Calculated properties

* ordered Sr0.5Ca0.5Sn3 (10-11) in R-3m, no. 166, 11.5 Å thick: WC electronic density of states near the Fermi level (within about 0.2 eV) 0.393 states/eV per atom
* InAg2Au3 in P-6m2, no. 187: r2SCAN+SOC (remark: doubtful: it includes the strain energy of another functional's geometry) ΔEf 0.02 eV atom⁻¹
* delafossite AlAgO2 in R-3m, no. 166, hydrogen replacing oxygen, substituted fraction x = 1/14: r²SCAN calculated maximum gap around the Fermi energy 1.988 eV, calculated E_LUMO − E_HOMO 0.000 eV; vs measured: undoped AlAgO2 (3-layer polytype, R-3m): band gap = 3.2 eV (powder, diffuse reflectance)
* ordered In0.25Al0.75As (11-20) in P3m1, no. 156, 8.2 Å thick: GGA-PBEsol surface energy σ 0.63 J/m^2
* Al2S3 in I41md, no. 109: r2SCAN+D3(BJ) calculated energy gap 3.70 eV; vs measured: Al2S3 (wurtzite): band gap = 4.1 eV (298 K)
* delta1-MoN, magnesium replacing molybdenum, substituted fraction x = 1/27: r2SCAN+D3(BJ)-ATM (remark: doubtful) substitution energy E_sub -1.83 eV
* Al4PtGe, (101)-cut slab, thickness t ≈ 14 Å (ordered-cell indices), Tl substitution at the outermost Al sites: GGA-PBEsol avg. NN distance rNN 2.583 Å, vertical distance between the top and bottom atoms 13.66 Å, substituent–host nearest-neighbor distance in the film 2.945 Å
* Mg9Ca2Sr in R-3m, no. 166: LDA+U electronic density of states near the Fermi level (within about 0.4 eV) 0.631 states/eV per atom